formula	space group	case	method	mean atomic volume [Å³ per atom]	experimental value
C	R-3m	+0.5% uniaxial strain along [11-20]	GFN1-xTB (tight binding)	9	unstrained C (Fd-3m): volume = 5.67 Å³/atom (293 K, diffraction)